DFT results

[PET-MAD-S 1.6 (machine-learned potential)] titanium (P6/mmm), at a pressure of 2 GPa: cell volume per atom = 16.8 Å^3/atom; vs measured: Ti (P63/mmc) at ambient pressure: volume 17.66 Å³/atom (diffraction)
[MACE-MPA-0 (machine-learned potential)] titania (P3_121), uniaxial [1-100] strain of -0.8%: cell volume per atom = 19.7 Å^3/atom; vs measured: unstrained TiO2 (P42/mnm): volume 10.41 Å³/atom (diffraction)
[PET-OMat-S (machine-learned potential)] ordered Ga0.5Al0.5P (P3m1): cell volume per atom = 20.9 Å^3/atom
[DFT (PBEsol)] Ga3AlN2P2 (P3m1), -1% (11-20) biaxial strain: cell volume per atom = 15.3 Å^3/atom
[DFT (LDA)] SnI4 (P-43m): cell volume per atom = 41.6 Å^3/atom; vs measured: SnI4 (Pa-3): volume 46.07 Å³/atom (diffraction)
[CHGNet 0.3.0 (machine-learned potential)] PdNi (R-3m), -0.75% biaxial strain in the (0001) plane: cell volume per atom = 13.3 Å^3/atom
[DFT (PBEsol)] NiSi (Pmmn): cell volume per atom = 11.3 Å^3/atom; vs measured: NiSi (Pnma): volume 12.09 Å³/atom (diffraction)
[DFT (LDA)] TaW5 (P2/m): cell volume per atom = 15.7 Å^3/atom
[DFT (PBEsol)] ordered InAs0.75Sb0.25 (Amm2): cell volume per atom = 29.8 Å^3/atom
[DFT (LDA)] Ge2SbGaTe5 (P3m1), -3% (0001) biaxial strain: cell volume per atom = 25.6 Å^3/atom
[DFT (PBEsol)] ordered Mg0.5Zn0.5O (P3m1): cell volume per atom = 11.9 Å^3/atom
[rigid-ion Morse (force field)] BaCaSn2O6 (P4/mmm): cell volume per atom = 13.5 Å^3/atom
[DFT (r2SCAN)] Rb2ZnCuCl6 (P-3m1): cell volume per atom = 25.2 Å^3/atom
[DFT (PBE)] PbCdSTe (Pmmn): cell volume per atom = 27.8 Å^3/atom
[DFT (PBEsol)] Ba2PbSnO6 (P4/mmm), uniaxial [110] strain of -1%: cell volume per atom = 14.8 Å^3/atom
[RPBE] MgSiNSb (P3m1), uniaxial [0001] strain of +2%: cell volume per atom = 21.0 Å^3/atom
[rigid-ion Morse (force field)] BaSrZrTiO6 (Pmmm), at 8 GPa: cell volume per atom = 12.9 Å^3/atom
[PET-OMAD-S+D3(BJ) (machine-learned potential)] lithium bromide (P6_3/mmc), -3% (10-10) biaxial strain: cell volume per atom = 17.8 Å^3/atom; vs measured: unstrained LiBr (Fm-3m): volume 20.81 Å³/atom (diffraction)
[SevenNet-l3i5 (machine-learned potential)] Pt2IrAg (C2/m): cell volume per atom = 15.9 Å^3/atom
[rigid-ion Morse (force field)] ordered Ge0.25Si0.75O2 (C2): cell volume per atom = 14.5 Å^3/atom
[PET-OMat-S+D3(BJ) (machine-learned potential)] ordered Sn0.5Ge0.5O2 (Cmmm): cell volume per atom = 11.0 Å^3/atom
[SCAN] L12-ordered Fe3Pd, FM state: cell volume per atom = 12.9 Å^3/atom; vs measured: Fe3Pd (Pm-3m): volume 13.91 Å³/atom (diffraction)
[PET-OMat-S (machine-learned potential)] NbP (I41md), -1.6% biaxial strain in the (100) plane: cell volume per atom = 15.9 Å^3/atom
[DFT (PBEsol)] Ag8S (Immm), started as Immm: cell volume per atom = 18.4 Å^3/atom
[PW91] Sn3CGe2 (P3m1): cell volume per atom = 25.4 Å^3/atom
[MACE-MPA-0 (machine-learned potential)] Sb (Pm-3m), at 1.5 GPa: cell volume per atom = 29.1 Å^3/atom; vs measured: Sb (Pm-3m) at ambient pressure: volume 31.55 Å³/atom (diffraction)
[DFT (PBE)] HgTe (P3221) (remark: doubtful): cell volume per atom = 33.7 Å^3/atom; vs measured: HgTe (F-43m): volume 33.70 Å³/atom (diffraction)
[MACE-MPA-0 (machine-learned potential)] HfSnSi2O8 (I-4m2): cell volume per atom = 11.0 Å^3/atom
[GFN1-xTB (tight binding)] Sn5Ge3 (P-43m): cell volume per atom = 29.6 Å^3/atom
[DFT (PBEsol)] PdPt5Ge3 (Amm2): cell volume per atom = 15.1 Å^3/atom
[PET-OMat-S (machine-learned potential)] YGa2AlN4 (Pm), +0.8% uniaxial strain along [100]: cell volume per atom = 13.0 Å^3/atom
[DFT (r2SCAN)] barium disilicide (P6/mmm): cell volume per atom = 25.4 Å^3/atom; vs measured: volume 26.87 Å³/atom (diffraction)